formula; symmetry; system; method; result; measured
GaAl2Sb3; Imm2; +2% uniaxial strain along [010]; AM05; computed smallest direct gap 0.639 eV; -
monoclinic ordered Sc0.875Al0.125N; C2/m, no. 12; +2.4% [100] uniaxial strain; DFT-PBEsol; volume 11.0 Å³/atom; -
tetragonal Ge4C; I-4m2, no. 119; -; PET-MAD-S 1.6 (machine-learned potential); "shear modulus (Hill average) 58.59 GPa; Young's modulus (Hill average) 146.6 GPa; elastic constant C11 182.8 GPa; elastic constant C12 41.10 GPa; elastic constant C13 69.12 GPa; elastic constant C33 159.7 GPa"; -
TaPt3; Pmmn; -; DFT-r2SCAN; volume 15.6 Å³/atom; volume 15.39 Å³/atom (diffraction)
hexagonal WCu5; P6322, no. 182; at 12 gigapascals; DFT-PBE; volume 12.0 Å³/atom; -
trigonal Zr2HfSe6; P-3m1, no. 164; -; DFT-PBE; computed band gap 0.00 eV; -
monoclinic Ag5CuSn2; Pm, no. 6; -1% [010] uniaxial strain; DFT-PBEsol; "density of states within about 0.4 eV of the Fermi level 0.260 states/eV per atom; energy relative to the unstrained cell 0.405 meV/atom; uniaxial stress, positive in tension -0.963 GPa"; -
hexagonal Ti3Mn3Sn2; P-6m2, no. 187; +0.5% [0001] uniaxial strain; SevenNet-l3i5 (machine-learned potential); volume 16.1 Å³/atom; -
PbSe; -; sheet; DFT-PBE; "lattice constant a 4.403 Å; mean distance to the nearest neighbour 2.820 Å; height between the outermost atoms 2.875 Å"; -
tetragonal TiMoN; I-4m2, no. 119; -; revPBE; density of states within about 0.2 eV of the Fermi level 0.518 states/eV per atom; -
orthorhombic Be2ZnF6; C222, no. 21; ε_biax = +1.6% in the (001) plane; DFT-r2SCAN; "longest distance from Be to its first shell of neighbours 1.553 Å; strain normal to the (001) plane -2.381 %"; -
monoclinic TaNbO5; C2/m, no. 12; at 3 gigapascals; vdW-DF; computed band gap 1.85 eV; -
L10 NiFe; -; starting from the P4/mmm structure; DFT-PBEsol; magnetic moment 1.63 μB/atom; Fe0.5Ni0.5 (alloy, Fm-3m): saturation moment per atom 1.69 μB (experimental value quoted from Swartzendruber et al.)
2H-silicon carbide; P63mc, no. 186; at 10 gigapascals; GW (G₀W₀@PBE); computed band gap 3.12 eV; SiC (2H, P63mc) at ambient pressure: band gap 3.2 eV
tetragonal lithium metathioborate (LiBS2); I-42d, no. 122; -; PET-OMAD-S (machine-learned potential); volume 14.5 Å³/atom; -
Cr3Si-type Nb3Sb; -; ε_biax = -3.6% in the (001) plane; DFT-r2SCAN; computed band gap 0.00 eV; unstrained Nb3Sb (Pm-3n): band gap 0 eV (a metal, no gap)